Computed values

| Compound | Space group | Case | measured | Method | Cell volume per atom [Å³/atom] |
|---|---|---|---|---|---|
| Ir2CoNi5Si8 | Pm | +3% biaxial strain in the (001) plane | - | PET-OMat-S (machine-learned potential) | 13.1 |
| YSc2N3 | Immm | - | - | PBEsol | 12.2 |
| BiVAs2Br2 | Pmm2 | - | - | LDA | 25.4 |
| Au2Ga2SSe3 | P3m1 | - | - | PBE+D3(BJ) | 22.0 |
| Al2B3N5 | R3m | - | - | SevenNet-0 (machine-learned potential) | 7.8 |
| Hg2Cd2S3Se | P3m1 | - | - | r2SCAN | 26.7 |
| CoGe | Pm-3m | - | - | PET-OMat-S (machine-learned potential) | 12.5 |
| RbPb2PBr2 | P-6m2 | - | - | PET-MAD-S 1.6 (machine-learned potential) | 32.3 |
| Bi2Te2S | R-3m | +3.6% biaxial strain in the (0001) plane | unstrained Bi2Te2S (R-3m): volume = 32.29 Å³/atom (diffraction) | PBEsol+D3(BJ) | 30.3 |
| WCrO4 | Immm | - | - | PBE | 10.7 |
| GeSiO4 | C2 | - | - | PBE | 16.1 |
| BeAl | P-6m2 | at 8 GPa | - | r2SCAN+D3(BJ) | 11.6 |
| CdZnS2 | R3m | - | - | r2SCAN+rVV10 | 22.1 |
| Cs4ZnCl6 | Im-3m | - | - | PBE | 44.0 |
| AlInN2 | P4/mmm | at 3 GPa | - | PBEsol | 10.8 |
| Sr4Ni6MoO16 | Fmm2 | - | - | PBE+U | 17.4 |
| face-centered cubic Pb | - | - | volume = 30.33 Å³/atom (diffraction) | PBEsol+SOC | 30.1 |
| Sn3C2Ge | P63mc | - | - | rev-vdW-DF2 | 20.1 |
| Al4HfZrC5 | R3m | +1.5% biaxial strain in the (0001) plane | - | PET-OMat-S (machine-learned potential) | 12.3 |
| SnPb3Se4 | Cmmm | +1.5% biaxial strain in the (001) plane | - | CHGNet 0.3.0 (machine-learned potential) | 29.6 |
| In2SeS | P-6m2 | - | - | PBE+D3(BJ) | 27.9 |
| beta-Ag2Te | - | -0.75% biaxial strain in the (001) plane | unstrained Ag2Te (P21/c): volume = 22.56 Å³/atom (297 K, diffraction) | SevenNet-l3i5 (machine-learned potential) | 23.4 |
| NaTl-type LiCd | - | - | - | PBEsol | 18.0 |
| trigonal Te | P3121 | -1% biaxial strain in the (0001) plane | unstrained Te (P3121): volume = 33.99 Å³/atom (diffraction) | r2SCAN | 35.5 |
| AgCuCl2 | R-3m | - | - | PBEsol | 17.7 |
| Mg2SiO4 | Pbam | - | Mg2SiO4 (Pnma): volume = 10.34 Å³/atom (diffraction) | r2SCAN | 8.8 |
| ZrTi4Nb3N8 | R3m | at 5 GPa | - | LDA | 9.7 |
| Sr2MgIrO6 | Fm-3m | +1% biaxial strain in the (111) plane | - | PET-OMat-S (machine-learned potential) | 12.8 |
| BaGa2HfO6 | I-42m | - | - | SevenNet-0 (machine-learned potential) | 12.0 |
| ZrWO5 | I4mm | - | - | SCAN | 19.4 |
| Fe5Co3Ni2 | P4/mmm | - | - | PET-OMat-S (machine-learned potential) | 11.5 |
| Zn2SSe | F-43m | - | - | PBE | 21.9 |